Computed values

compound & symmetry & theory & formation energy per atom [eV atom⁻¹] & experiment \\
\hline
As4Se4 & P21/c & r2SCAN+rVV10 & -0.11 & formation enthalpy -154 kJ/mol (monoclinic, 298.15 K) \\
alpha-Cd$_{3}$P$_{2}$ & P4$_{2}$/nmc & r²SCAN & -0.15 & formation enthalpy -120 kJ/mol, or -0.24 eV/atom (298 K, thermochemical tables) \\